Crystal & Space group & Case & Functional & Remark & Result & lab value \\
\hline
ordered W$_{0.5}$Mo$_{0.5}$O$_3$ & P4mm & -0.8% [100] uniaxial strain & BLYP & doubtful: the gap is so narrow that the bands may be crossed or inverted & calculated smallest direct gap 0.037 eV & - \\
CuAlI$_3$Br & Cm & under 1 GPa pressure & LDA & - & volume 27.3 Å³ per atom & - \\
Ca$_2$Ge & P6$_3$/mmc & under 4 GPa pressure & LDA & - & density of states within about 0.2 eV of the Fermi level 0.087 states/eV per atom & - \\
Ru$_2$CuNi & Pmmm & - & PBE & - & calculated band gap 0.00 eV & - \\
NbFe2Al & Fm-3m & on the lattice of VFe2Al & MACE-MPA-0 (machine-learned potential) & - & bulk modulus 367 GPa & - \\
ZrNCl & R-3m & -4.5% (0001) biaxial strain & r²SCAN+D3(BJ) & - & volume 16.2 Å³ per atom & unstrained ZrNCl (R-3m): volume = 17.29 Å³/atom (diffraction) \\
Ta4MoWCo2 & P4/mmm & +0.75% biaxial strain in the (110) plane & PBE & - & lattice constant a 4.474 Å; lattice constant c 6.373 Å; density 14.60 g/cm³; mean distance to the nearest neighbour 2.745 Å; shortest distance from Mo to its first shell of neighbours 2.744 Å; longest distance from Mo to its first shell of neighbours 2.744 Å & - \\
LaCrGe3 & P63/mmc & spins ferromagnetic & PBE & - & density of states within about 0.4 eV of the Fermi level 0.404 states/eV per atom; spin polarisation near the Fermi level -13.28 %; largest spin moment on one atom 1.533 μB & LaCrGe3 (hexagonal perovskite, P63/mmc): ordered moment = 1.4 μB (for Cr, 5 K, neutron powder diffraction) \\